Formula, Symmetry, System, expt., Method, Remark, Result
Al5InP2As4, "P3m1, trigonal", +1% uniaxial strain along [1-100], -, evGW@r2SCAN, -, theoretical smallest direct gap 2.134 eV
C3H9ClSi, P21/m, -, -, DD-RSH-CAM, -, theoretical smallest direct gap 9.780 eV
SrLaZnNbO6, "P1, triclinic", -, -, WC, -, theoretical smallest direct gap 3.364 eV
Pb3SnS4, "Cmmm, orthorhombic", on the lattice of Pb3SnSe4, -, HSE06 hybrid DFT, -, theoretical smallest direct gap 0.793 eV
hexagonal La2O2S, P-3m1, -3% uniaxial strain along [1-100], -, WC, -, theoretical smallest direct gap 2.927 eV
In2S3, "Cc, monoclinic", -4.5% uniaxial strain along [010], "unstrained In2S3 (β, I41/amd): smallest direct gap 2.0 eV (300 K, optical)", HSE06 hybrid DFT, -, "theoretical smallest direct gap 2.749 eV; hole mass (harmonic mean over directions) 1.180 m_e; energy relative to the unstrained cell 3.767 meV/atom; uniaxial stress, positive in tension -0.927 GPa"
rock-salt PbS, -, "+1% biaxial strain in the (110) plane, other dimensions held", "unstrained PbS (rocksalt, Fm-3m): smallest direct gap 0.41 eV (300 K)", mBJ, -, theoretical smallest direct gap 1.240 eV
Mg4Sn2STe5, P3m1, -, -, HSE06 hybrid DFT, -, theoretical smallest direct gap 1.069 eV
PbNb2S6, P-31m, -, -, HSE06 hybrid DFT, -, theoretical smallest direct gap 0.654 eV
Zn8SeTe7, "Pmm2, orthorhombic", -, -, HSE06 hybrid DFT, -, theoretical smallest direct gap 1.996 eV; median energy of the optical transitions 5.435 eV
zinc-blende BeSe, -, -2% biaxial strain in the (111) plane, "unstrained BeSe (zincblende, F-43m): smallest direct gap 5.5 eV (direct gap at zone centre)", HSE06 hybrid DFT, -, "theoretical smallest direct gap 5.407 eV; hole mass (harmonic mean over directions) 0.348 m_e; energy relative to the unstrained cell 8.973 meV/atom; mean in-plane stress, positive in tension -4.270 GPa"
Sr4PbO5, "I4, tetragonal", -, -, HSE06 hybrid DFT, -, theoretical smallest direct gap 3.980 eV
C5H9F4Hg2NO2, "P1, triclinic", -, -, HSE06+D3, -, theoretical smallest direct gap 4.065 eV
Hf4Fe4Co2Rh2AlIn3, Fmm2, -, -, HSE12s, doubtful, theoretical smallest direct gap 0.987 eV
cytosine monohydrate (C4H7N3O2), -, -, -, rVV10, -, theoretical smallest direct gap 3.050 eV
Na2H4AlO4Cl, P4/nmm, -, -, EV93, -, theoretical smallest direct gap 5.383 eV
C25H23NS, "C2, monoclinic", -, -, rVV10, -, theoretical smallest direct gap 1.944 eV
In2Al4As5Bi, "P3m1, trigonal", -2.25% biaxial strain in the (0001) plane, -, r2SCAN meta-GGA, -, theoretical smallest direct gap 0.145 eV
In3Ga4AlN8, "Pm, monoclinic", -, -, GW (G0W0 from r2SCAN), -, theoretical smallest direct gap 1.736 eV; median energy of the optical transitions 7.763 eV
H4PbAsCl3, "R3, rhombohedral", -, -, HSE06 hybrid DFT, -, theoretical smallest direct gap 2.697 eV
SrZrN2, "R-3m, rhombohedral", -, -, GW (G0W0 from HSE06), -, theoretical smallest direct gap 1.659 eV
Si2H2Cl4, P21/c, +1.5% uniaxial strain along [001], -, HSE06 hybrid DFT, -, theoretical smallest direct gap 5.812 eV
RbBeP, "P63/mmc, hexagonal", -, -, DFT (PBEsol), -, theoretical smallest direct gap 0.889 eV
LiLaO2, "R-3m, rhombohedral", -, -, WC, -, theoretical smallest direct gap 4.341 eV
CH7N7O4, "Pc, monoclinic", +1.5% biaxial strain in the (001) plane, -, LMBJ, -, theoretical smallest direct gap 4.296 eV
Ga4AlN2As3, "Imm2, orthorhombic", -, -, evGW0@r2SCAN, -, theoretical smallest direct gap 1.266 eV
Ca2GeSe4, "P21/m, monoclinic", -, -, DFT (PBEsol), -, theoretical smallest direct gap 1.058 eV
stannite Cu2ZnGeSe4, "I-42m, tetragonal", -, "Cu2ZnGeSe4 (I-4): band gap 1.38 eV (powder, diffuse reflectance)", HSE06 hybrid DFT, -, theoretical smallest direct gap 0.882 eV
Hg2GeTe4, "I-4, tetragonal", -1% biaxial strain in the (100) plane, "unstrained Hg2GeTe4 (I-4): band gap 0.4 eV (polycrystal, Goldsmid-Sharp estimate from the measured Seebeck maximum)", HSE06 hybrid DFT, -, "theoretical smallest direct gap 0.796 eV; energy relative to the unstrained cell 0.810 meV/atom; mean in-plane stress, positive in tension -0.373 GPa"
MgB2GeO6, R-3, +1.5% shear strain between [1-100] and [0001], -, DD-r2SCANH, -, theoretical smallest direct gap 8.557 eV
PbSnTeSe, "Pmm2, orthorhombic", -1% uniaxial strain along [100], -, HSE06 hybrid DFT, -, "theoretical smallest direct gap 0.266 eV; energy relative to the unstrained cell 0.495 meV/atom; uniaxial stress, positive in tension -0.495 GPa"
Sn2TeSe6, P-31m, -, -, HSE12, -, theoretical smallest direct gap 1.782 eV